Simulation summary

DFT (PBE) run on CoNiSi2 [Pmn21] finished: volume = 12.0 Å³ per atom
r2SCAN meta-GGA run on Sc2InN3 [P-3m1], (10-10) surface, 11.1 Å film finished: surface energy = 3.05 J/m²
r2SCAN meta-GGA run on ordered Ga0.5Al0.5P [P3m1, #156], (11-20) face, 9.6 Å thin film finished: electron affinity = 3.86 eV
HSE06 hybrid DFT run on CuGaSSe [Cc, #9], (010) face, 3.8 Å thin film finished: calculated smallest direct gap = 3.147 eV [experimental value: bulk CuGaSSe (I-42d): band gap = 2.08 eV (experimental value quoted from Samanta)]
DFT (PBE) run on Ta3Nb3As2P4 [Cm], Hf substituting for Ta (site 2 of 3), 11.1% Hf finished: density of states within about 0.4 eV of the Fermi level = 0.274 states/eV per atom
DFT (PBE) run on zinc-blende SnC, B_{Sn} defect, doped with 25% boron (remark: doubtful) finished: net spin moment of the cell = 0.117 μB, largest spin moment on one atom = 0.010 μB
DFT-LDA run on ordered AlP0.75As0.25 [I-42m, #121], neutral O_{i} defect, 40-atom supercell at -0.5% equibiaxial strain parallel to (001), pure elements as reservoirs (remark: doubtful: it includes the strain energy of another functional's geometry) finished: defect formation energy = -2.46 eV
PBE+D3(BJ) run on NbWSe3Te [P3m1, #156], neutral V_{W} defect, 24 atoms/cell finished: mean outward shift of the defect site's first shell of neighbours = 0.017 Å, largest shift of a host atom = 0.077 Å
r2SCAN meta-GGA run on Li2MgPb [P6_3/mmc, #194] finished: lattice constant a = 4.862 Å, lattice constant c = 8.708 Å
rev-vdW-DF2 run on TaNbTiVO8 [Cm, #8] finished: net moment = 0.20 μB per atom
rSCAN run on ordered Ba0.5Sr0.5Hf0.5Zr0.5O3 [C2/c, #15] (remark: doubtful: it includes the strain energy of another functional's geometry) finished: energy of mixing from BaSrHf2O6 and BaSrZr2O6 in the Cmcm structure = 0.369 meV/atom
r2SCAN meta-GGA run on CuPt-ordered GaAs0.5Sb0.5, Si_{As} defect, 1 out of 7 finished: substitution energy = 1.17 eV
HSE06@PBE run on GaAl2N3 [Pm, #6] finished: calculated band gap = 4.32 eV [experimental value: GaAl2N3 (alloy, P63mc): band gap = 4.87 eV (film, optical transmittance and reflectance)]
MACE-MPA-0 (machine-learned potential) run on HgGeSb2 [R3m], (11-20) surface, 6.7 Å film finished: surface energy = 0.19 J/m²
DFT (PBE) run on In9AlGa2As12 [Cm, #8] finished: energy of mixing from In3AlAs4 and In3GaAs4 in the R3m structure = 0.571 meV/atom
r2SCAN meta-GGA run on ZrVC2 [P4/mmm], neutral C vacancy (next to 2 V and 4 Zr), under +1.5% of biaxial strain in the (001) plane, 32-atom cell, from the pure elements finished: defect formation energy = 0.51 eV
EAM (force field) run on Au2Cu3 [C2/m, #12] finished: shear modulus (Hill average) = 47.70 GPa, Young's modulus (Hill average) = 133.1 GPa
DFT (PBEsol) run on AgCuIn4 [I422] (remark: doubtful) finished: density of states within about 0.4 eV of the Fermi level = 0.377 states/eV per atom
DFT (PBEsol) run on VNbS4 [Cmmm, #65], (010) face, 12.4 Å thin film finished: mean distance to the nearest neighbour = 2.300 Å, distance between the film's outermost nuclei = 11.89 Å, shortest distance between two atoms = 2.186 Å
MS2 run on ordered Al0.25In0.5Ga0.25P [P-42m, #111] (remark: doubtful: it includes the strain energy of another functional's geometry) finished: energy of formation = -0.40 eV per atom
DFT (PBE) run on ordered W0.5Mo0.5SeS [P-6m2, #187], Ta_{W} defect, 1 out of 4 (remark: doubtful: it includes the strain energy of another functional's geometry) finished: substitution energy = -0.99 eV
DFT (PBEsol) run on TiTa2Ru3 [P4/mmm, #123] finished: elastic constant C33 = 356.1 GPa, elastic constant C44 = 89.75 GPa
DFT (PBE) run on FeSi-type CrSi finished: density of states within about 0.2 eV of the Fermi level = 1.038 states/eV per atom
rev-vdW-DF2 run on GeSb2S4, neutral V_{Ge} defect in a sheet, 28 atoms/cell (remark: doubtful) finished: electron affinity = 5.79 eV